First-principles data

With GGA-PBEsol, we obtain for the (112̄0) surface plane of potassium iridium sulfide KIrS₂ in R3m (film thickness 9.2 Å) a computed energy gap of 0.29 eV.
Calculations on HfSiSe₄ in I4₁/a with HSE yield a computed energy gap of 0.52 eV.
With HSE, we obtain for the tin hafnium zirconium sulfide Sn₄HfZr₃S₁₂ in Pm a computed energy gap of 1.68 eV.
With HSEsol, we obtain for Cs₄IrS₃O in P1 (remark: not the ground state) a computed energy gap of 1.02 eV.
With HSE, we obtain for the (001) surface plane of titanium diselenide (TiSe₂) in Fd3̄m (film thickness 7.5 Å) a computed energy gap of 0.49 eV. When bulk TiSe2 (1T, normal state (1x1x1), P-3m1) is measured, the band gap is 0.07 eV (300 K, earlier equilibrium experiments).
With HSE, we obtain for the (112̄0) surface plane of strontium manganese fluoride SrMnF₆ in R3̄m (film thickness 10.7 Å) a computed energy gap of 4.99 eV.
With LDA, we obtain for KCaAs in P4/nmm a computed energy gap of 1.20 eV.
With HISS, we obtain for the magnesium zinc oxide MgZn₅O₆ in C2/m a computed energy gap of 4.18 eV.
With r²SCAN, we obtain for the CoAs₂O₆ (112̄0) surface in P3̄1m (film thickness 4.8 Å) (remark: not the ground state) a computed energy gap of 1.34 eV.
Calculations on ZrIrSi in Pnma with r2SCAN+SOC yield a computed energy gap of 0.00 eV. Experiment gives it a band gap of 0 eV (a metal, no gap).
With HSE, we obtain for the Sn₂AsTe (112̄0) surface in R3m (film thickness 6.1 Å) a computed energy gap of 0.00 eV.
With HSE06+D3(BJ), we obtain for a two-dimensional structure of manganese cobalt oxide Mn₂CoO₆ in P3̄1m (number of layers: 1) a computed energy gap of 2.89 eV.